Simulation summary

## cubic AgAuMg2 [Fm-3m]
LDA results
enthalpy of formation: -0.5 eV/atom

## Ga4InN5 [R-3m]
r²SCAN results
cell volume per atom: 10 Å^3/atom

## monoclinic TaGaO4 [P2/c], on the lattice of InTaO4
LDA results
calculated bandgap energy: 2.7 eV
observed: unstrained TaGaO4 (P2/c): band gap = 4.61 eV (powder, diffuse reflectance)

## hexagonal InN [P6_3/mmc]
LDA results
calculated density: 8.475 g/cm³
mean nearest-neighbor separation: 2.330 angstrom
lattice parameter a: 3.229 angstrom
c: 5.592 angstrom
⟨d⟩ from the In site to its 6 NNs: 2.330 angstrom
observed: InN (hexagonal, P63mc): density = 6.88 g/cm³ (298 K)

## TaNb2AsO10 [Pm], -2% uniaxial strain along [010]
PBEsol results
energy difference ΔE with respect to the unstrained lattice: 3.774 meV atom⁻¹
applied uniaxial stress (σ > 0 for tension): -4.340 GPa

## cubic Ca3CSe [Pm-3m], on the lattice of Ca3CTe
PET-OMat-S (machine-learned potential) results
remark: without LO-TO splitting
top zone-centre optical mode: 346 cm^-1

## hexagonal MnB2 [P6/mmm], -3% biaxial strain in the (0001) plane
AM05 results
cell volume per atom: 7 Å^3/atom
observed: unstrained MnB2 (P6/mmm): volume = 7.92 Å³/atom (diffraction)

## Li4Fe4PAs3 [Amm2]
MACE-MPA-0 (machine-learned potential) results
Voigt–Reuss–Hill shear modulus: 36.87 GPa
Young's modulus (Voigt–Reuss–Hill average): 93.91 GPa

## trigonal Al3NSb2 [P3m1]
r²SCAN results
cell volume per atom: 23 Å^3/atom

## cubic Sn2Ir [Fm-3m]
r²SCAN results
elastic modulus C44: 34.05 GPa

## trigonal SnLi2N2 [P-3m1], +1% uniaxial strain along [0001]
PBE results
calculated lowest direct bandgap: 2.262 eV

## V2O3 [R-3m]
r2SCAN+rVV10 results
density of states N(E) averaged over approximately E_F ± 0.2 eV: 0.426 states/eV per atom